Calculated properties

When IrSiS in P21/c is calculated with HSE06, the computed least direct gap is 1.55 eV.

We ran HSE06 on monoclinic calcium metavanadate in C2/m, #12 and found that its computed least direct gap is 4.44 eV.

We ran HSE06 on tetragonal K3RbO2 in P4/nmm, #129 and found that its computed least direct gap is 3.03 eV.

When trigonal MgBi4Te7 in P-3m1, #164 is calculated with HSE06, the computed least direct gap is 0.98 eV.

When monoclinic Co2LiAsO6 in C2/m, #12 is calculated with r²SCAN, the computed least direct gap is 2.37 eV.

Experimentally, NaNbO3 (Pbcm) has a smallest direct gap of 4.45 eV (295 K, spectroscopic ellipsometry). When N-phase sodium niobate is calculated with HSE06, the computed least direct gap is 4.30 eV.

When Ba11Gd4O17 in R-3m is calculated with r²SCAN, the computed least direct gap is 2.50 eV.

We ran r²SCAN+D4 on S2O7I6Cl4 in P1 and found that its computed least direct gap is 1.71 eV.

We ran HSE06 on Y4Bi2Te3 in R-3m and found that its computed least direct gap is 1.30 eV.

When orthorhombic Ra2BN2H in Cmcm, #63 is calculated with r²SCANh, the computed least direct gap is 2.86 eV, the density is 6.46 g/cm³ and the energy above competing phases is 36 meV/atom.

In the lab, ScAlO3 (Pnma) shows a density of 4.28 g/cm³ (perovskite). When ScAlO3 perovskite in Pnma is calculated with r²SCANh, the computed least direct gap is 6.40 eV, the density is 4.32 g/cm³ and the energy above competing phases is 14 meV/atom.

We ran HSE06 on orthorhombic CaRaGe in Pnma, #62 and found that its computed least direct gap is 0.69 eV.

When orthorhombic AuSrO2I in Cmcm, #63 is calculated with HSE06, the computed least direct gap is 2.51 eV and the density is 6.35 g/cm³.

When monoclinic cadmium metaborate in C2/c, #15 is calculated with HSE06, the computed least direct gap is 5.63 eV.

We ran HSE06 on orthorhombic Ho2PoS2 in Immm, #71 (remark: 4f levels left out) and found that its computed least direct gap is 2.48 eV.

Measurements on LiGaSe2 (Pna21) find a band gap of 3.34 eV (single crystal, 298 K). When β-NaFeO2-type lithium gallium selenide is calculated with HSE06, the computed least direct gap is 3.21 eV.

We ran r²SCAN+rVV10 on monoclinic Nb3SeI6 in Cm, #8 and found that its computed least direct gap is 0.63 eV.

We ran HSE06 on monoclinic In3TlS5 in C2/m, #12 and found that its computed least direct gap is 2.64 eV.

When tetragonal NaKO in I-4, #82 is calculated with r²SCANh, the computed least direct gap is 3.08 eV and the density is 2.45 g/cm³.

We ran HSE06 on orthorhombic PdK2S2 in Immm, #71 and found that its computed least direct gap is 2.84 eV.

We ran HSE06 on HgO2 in Pbca and found that its computed least direct gap is 2.14 eV.

When trigonal OsPtFeO6 in P312, #149 is calculated with r²SCAN+U, the computed least direct gap is 0.96 eV.

When rhombohedral TlAsO3 in R-3, #148 is calculated with HSE06, the computed least direct gap is 3.82 eV.

In the lab, Y2Se3 (Fddd) shows a density of 5.13 g/cm³. When Y2Se3 in C2/m is calculated with HSE06, the computed least direct gap is 2.54 eV and the density is 4.77 g/cm³.

When orthorhombic CoLiP3O9 in P212121, #19 is calculated with r²SCAN+U, the computed least direct gap is 3.70 eV.

When orthorhombic ReRbCl4 in Cmcm, #63 is calculated with HSE06, the computed least direct gap is 1.67 eV and the computed band gap with spin-orbit coupling is 1.63 eV.

When monoclinic NaSi2As2 in C2/m, #12 is calculated with r²SCAN, the computed least direct gap is 1.58 eV.

When Li2SiTeO6 in R3 is calculated with HSE06, the computed least direct gap is 5.80 eV.

We ran r²SCAN+U on buetschliite-type K2MnSe2O6 and found that its computed least direct gap is 3.93 eV.

When CrTiO3 in Cc is calculated with r²SCAN+U+rVV10, the computed least direct gap is 0.93 eV.

When MgCoFeO4 in Imma is calculated with HSE06, the computed least direct gap is 2.10 eV, the density is 4.68 g/cm³ and the energy above competing phases is 70 meV/atom.

We ran r²SCAN on orthorhombic HfScNaO4 in Amm2, #38 and found that its computed least direct gap is 3.53 eV.